How well do first-principles methods describe C24H12 (P21/c)?

### Formation energy
| source | value | notes |
|---|---|---|
| experiment | 146.5 kJ/mol, or 0.04218 eV/atom | formation enthalpy, 298.15 K, micro-combustion calorimetry |
| r2SCAN+rVV10 | 0.007 eV/atom | calculated |

### Volume
| source | value | notes |
|---|---|---|
| experiment | 9.85 Å³/atom | diffraction |
| experiment | 9.92 Å³/atom | diffraction |
| HSE06+D3 | 9.696 Å³/atom | calculated |
| rVV10 | 9.464 Å³/atom | calculated |
| HSE06+D3(BJ) | 9.492 Å³/atom | calculated |
| r2SCAN+D3(BJ)-ATM | 9.58 Å³/atom | calculated |
| PET-OMAD-S+D3(BJ) (machine-learned potential) | 9.124 Å³/atom | calculated |
| r2SCAN+D3(BJ) | 9.447 Å³/atom | calculated |
| r2SCAN+rVV10 | 9.393 Å³/atom | calculated |